| formula | space group | case | method | V/N [Å³/atom] | measured |
|---|---|---|---|---|---|
| Al2AsBi3GaIn | Pm | at 3 GPa | DFT-LDA | 28.2 | - |
| Rb2AuCuSe2 | C2/m | -1% uniaxial strain along [001] | r2SCAN+D3(BJ)-ATM+SOC | 33.2 | - |
| Al2SeTe3Zn | P1 | -2.25% uniaxial deformation along [001] | r2SCAN meta-GGA | 29.0 | - |
| As2LaSb2Sr | Amm2 | - | r2SCAN meta-GGA | 28.6 | - |
| CuMo | P4/mmm | - | DFT (PBEsol) | 13.4 | - |
| Pb2Se4SnZn | Pm | - | MACE-MPA-0 (machine-learned potential) | 32.8 | - |
| MoNb2W3 | P4/mmm | - | DFT (PBEsol) | 16.2 | - |
| Ruddlesden-Popper O4Sr2Ti | - | - | DFT (PBEsol) | 13.4 | volume 13.58 Å³/atom (diffraction) |
| Sn2Te5Zn3 | C2/m | - | DFT (PBEsol) | 25.8 | - |
| Cu2NiO4Si | P2/m | - | HSE06 hybrid DFT | 10.1 | - |
| BaCa3Ge8 | R32 | -3% uniaxial deformation along [0001] | DFT-LDA | 23.2 | - |
| TeCl3 | Cm | at 2 GPa | r2SCAN+rVV10 | 26.2 | - |